{"compound": "Al2B3N5", "space_group": "#119", "method": "PBEsol", "calculated lowest direct bandgap [eV]": 3.153}
{"compound": "BaAs2B2O7", "space_group": "#155", "method": "PBEsol", "m_h* (harmonic average over directions) [m_e]": 1.293, "Voigt–Reuss–Hill shear modulus [GPa]": 41.20, "Hill Young's modulus E_H [GPa]": 107.5, "elastic modulus C11 [GPa]": 208.0, "elastic modulus C12 [GPa]": 70.95}
{"compound": "r-BN", "space_group": "#160", "method": "GFN1-xTB (tight binding)", "V/N [Å³/atom]": 9.2, "measured": "BN (F-43m): volume 5.91 Å³/atom (diffraction)"}
{"compound": "BSiPN4", "space_group": "R3", "method": "PBEsol", "elastic modulus C13 [GPa]": 110.1, "elastic modulus C33 [GPa]": 356.9, "elastic modulus C44 [GPa]": 36.57, "Hill-averaged Poisson ratio": 0.320, "aggregate compressional wave velocity V_P [km/s]": 11.41, "shear sound speed (polycrystalline) [km/s]": 5.868}
{"compound": "LiLuSiCO6", "space_group": "#146", "method": "r2SCAN+D3(BJ)-ATM", "V/N [Å³/atom]": 11.3}
{"compound": "ZnCd2Ge3As6", "space_group": "#5", "method": "r2SCAN", "average distance from Zn to its 4 nearest neighbors [Å]": 2.452, "average distance from Cd to its 4 nearest neighbors [Å]": 2.595}
{"compound": "MnPt5", "space_group": "#65", "method": "HSE06", "V/N [Å³/atom]": 15.1}
{"compound": "Ba2Zn3CdO6", "space_group": "#5", "method": "LDA", "remark": "doubtful: it includes the strain energy of another functional's geometry", "enthalpy of mixing ΔH_mix from the Immm end members BaZn2O3 and BaCd2O3 [meV per atom]": 17.52}
{"compound": "Pb4SnTe5", "space_group": "#71", "method": "PBEsol", "Debye temperature from elastic wave velocities [K]": 192.6}
{"compound": "PtSe2Br6", "space_group": "#2", "method": "HSE06+D3(BJ)", "calculated lowest direct bandgap [eV]": 2.523}
{"compound": "Cu3Au-type VPt3", "system": "under uniaxial strain of +3% in the [001] direction, other dimensions fixed", "method": "CHGNet 0.3.0 (machine-learned potential)", "strain energy per atom [meV per atom]": 8.878, "uniaxial stress (tension positive) [GPa]": 7.149}
{"compound": "AlB2-type CrB2", "space_group": "P6/mmm", "method": "SCAN", "V/N [Å³/atom]": 7.8, "measured": "volume 7.82 Å³/atom (diffraction)"}
{"compound": "AgInAt4", "space_group": "I-4", "system": "+1.6% biaxial strain in the (001) plane", "method": "WC", "calculated lowest direct bandgap [eV]": 1.261}
{"compound": "Al3InP3As", "space_group": "Pmm2", "method": "optB88-vdW", "V/N [Å³/atom]": 22.7}
{"compound": "Be4Se3O", "space_group": "#215", "method": "r2SCAN+D4", "average high-frequency dielectric constant": 5.507, "long-wavelength index of refraction (isotropic average)": 2.347, "Δn (n_e − n_o)": 0.000}
{"compound": "Ti2Mo2S5Se3", "space_group": "#156", "system": "shear strain of +3.38% between the [11-20] and [1-100] directions", "method": "BEEF-vdW", "D(E) averaged from about 0.4 eV below to about 0.4 eV above E_F [states/eV per atom]": 0.276}
{"compound": "TiPt3In2", "space_group": "#123", "system": "using the TiRh3In2 cell parameters", "method": "PBEsol", "D(E) averaged from about 0.2 eV below to about 0.2 eV above E_F [states/eV per atom]": 0.581, "orientationally averaged unscreened plasma frequency [eV]": 5.108, "unscreened plasma energy in the basal plane [eV]": 5.597, "ω_p ∥ c [eV]": 3.953, "product of resistivity and electron mean free path, averaged over directions [10⁻¹⁶ Ω m²]": 10.82, "in-plane ρλ product [10⁻¹⁶ Ω m²]": 8.999}
{"compound": "Cs2PdH4", "space_group": "#136", "system": "+3.6% uniaxial strain parallel to [001]", "method": "B3PW91", "calculated lowest direct bandgap [eV]": 4.564}
{"compound": "Zn3AlO4", "space_group": "#121", "method": "r2SCAN", "D(E) averaged from about 0.2 eV below to about 0.2 eV above E_F [states/eV per atom]": 0.099}
{"compound": "SrSnSe2", "space_group": "Cm", "method": "PBEsol", "V/N [Å³/atom]": 28.4}
{"compound": "BaCaTe2", "space_group": "#166", "method": "r2SCAN", "remark": "without LO-TO splitting", "highest optical phonon frequency at Γ [cm⁻¹]": 183}
{"compound": "RhPt2Zn", "space_group": "#65", "system": "under biaxial strain of -4.5% in the (001) plane, other dimensions fixed", "method": "HSEsol", "calculated VBM–CBM gap [eV]": 0.00}
{"compound": "KRbGa2Te4", "space_group": "#97", "method": "rSCAN", "CBM effective mass [m_e]": 0.31}
{"compound": "NaMgP", "space_group": "#166", "system": "using the NaMgAs cell parameters", "method": "r2SCANh", "calculated lowest direct bandgap [eV]": 2.343}